DFT results

compound	symmetry	theory	volume per atom [A^3/atom]	experimental value
ordered CsPbCl1.5I1.5	Pmmm	LDA	40	-
ordered Sb2Se0.75S2.25	Pm	PBE+D3(BJ)	24	-
TaWMo	Amm2	EAM (force field)	16	-
iridium ditelluride	C2/m	PBE	25	IrTe2 (C2): volume = 23.77 Å³/atom (100 K, diffraction)